Computed values

Formula	Space group	System	measured	Functional	Remark	Result
cation-first AlGaAs₂/GaAs interface with GaAs under +0% strain	-	-	-	HSE06 with PBE spin-orbit shift and PBE potential alignment	positive if it keeps its carrier in the second material	offset between the valence band maxima 0.268 eV; ΔECB 0.217 eV
wurtzite zinc monoxide	#186	-	volume = 11.80 Å³/atom (diffraction)	r2SCAN	-	volume per atom 12 Å^3/atom
Ca3Pb	Pm-3m	-	-	PBE	-	volumetric mass density 4.15 g/cc; E_compound − E_competing phases 36 meV atom⁻¹; cohesive energy (E_coh) 2.55 eV/atom; electronic density of states at the Fermi level N(EF) 0.28 per eV per atom
cubic ordered K₀.₅Na₁.₅O	#224	-	-	r2SCAN	-	volume per atom 16 Å^3/atom
cubic PtIn₆Ga₂O₈	#225	-	-	r2SCAN	-	volume per atom 15 Å^3/atom
orthorhombic calcium hafnium oxide	-	Hᵢ defect	-	r2SCAN	-	binding energy of a single interstitial H atom -2.95 eV; volume occupied by a single inserted H atom 3.0 Å3; Δμ_tot of the cell upon incorporation of a single H atom 1 μB
monoclinic-phase HfO₂ after insertion of 1 titanium and 2 hydrogen atoms and removal of 1 Hf (structure no. 385857)	-	-	-	PBEsol	-	net change in energy since the start -1.52 eV
orthorhombic LuSBr	#59	-	density = 5.67 g/cm³ (FeOCl type, X-ray density)	r²SCAN+D4	-	volumetric mass density 5.63 g/cc; E_compound − E_competing phases -15 meV atom⁻¹
BaSbO2Cl	Cmcm	-	-	HSE06	-	calculated VBM–CBM gap 4.0 eV
CeNH	R-3m	-	-	r²SCAN+rVV10	-	volume per atom 14 Å^3/atom
orthorhombic PtGe₂ (platinum digermanide)	#58	(110) face	-	PBE	-	electron work function 4.3 eV
trigonal ThGeS	#164	NSP calculation	-	r²SCAN+rVV10	-	formation energy -1.3 eV/atom
Hf2Te	C2/m	-	-	r²SCAN+rVV10	-	volume per atom 23 Å^3/atom
tetragonal niobium oxide phosphate	-	-	-	r²SCAN+rVV10	-	net magnetization 0.0 μB/atom
tetragonal LaIrAs	#109	-	-	r2SCAN	-	volumetric mass density 10.14 g/cc; E_compound − E_competing phases 56 meV atom⁻¹; cohesive energy (E_coh) 5.81 eV/atom; electronic density of states at the Fermi level N(EF) 0.52 per eV per atom
2H-BaNiO3	P63/mmc	-	volume = 13.20 Å³/atom (diffraction)	r²SCAN+U	-	volume per atom 13 Å^3/atom
orthorhombic Na₂ThAs₂	#62	-	-	r2SCAN	-	calculated direct band gap 0.07 eV
GaAs containing 10^18.16 Be atoms/cm³, grown at 400 °C and anion richness 0.55 (0 = anion-poor, 1 = anion-rich)	-	-	-	r²SCAN	-	log10 of the hole concentration in cm⁻³ 18.16; acceptor level measured from the valence-band edge 0.0202 eV; supersaturation expressed as a chemical potential difference -0.594 eV
CsCl-type CsBr	Pm-3m	-	-	an optimally tuned hybrid (PBE-based)	-	tuned short-range exact-exchange mixing parameter 47.6 %; spread of the Wannier function used for tuning 2.42 Å²
orthorhombic Th₃Cu₄Ge₄	#71	-	-	r2SCAN	-	volume per atom 19 Å^3/atom
HoOCl	P4/nmm	-	-	HSE06	4f levels left out	calculated VBM–CBM gap 6.5 eV
rhombohedral YAlO₃ (yttrium monoaluminate)	#167	-	YAlO3 (P63/mmc): volume = 12.34 Å³/atom (diffraction)	BEEF-vdW	-	volume per atom 10 Å^3/atom
triclinic TaS₂Cl₂	#2	-	-	r²SCAN+rVV10	-	volume per atom 22 Å^3/atom
SmAlO3	R-3c	-	-	r2SCAN	4f levels left out	calculated VBM–CBM gap 5.2 eV
cubic LaCu	#221	-	-	PBE	-	net magnetization 0.0 μB/atom
Ir6Sn5B2	P-62m	-	volume = 16.18 Å³/atom (diffraction)	r2SCAN	-	volume per atom 17 Å^3/atom
tetragonal KCo₂P₂	#139	(001) face	-	RPBE	-	adsorption energy of intact N₂ (RPBE) -0.14 eV
ErZrRu2	Fm-3m	-	-	r2SCAN	-	formation energy -0.6 eV/atom
hexagonal LiYGa₄	#187	-	volume = 18.48 Å³/atom (diffraction)	PBE	-	volume per atom 19 Å^3/atom
hexagonal Li₂AcRh₃	#191	-	-	r2SCAN	-	formation energy -0.3 eV/atom
KMgCl3	Pm-3m	-	-	r²SCAN+rVV10	-	volume per atom 24 Å^3/atom
tetragonal MgBeSe₂	#122	-	-	r²SCAN+rVV10	-	formation energy -1.2 eV/atom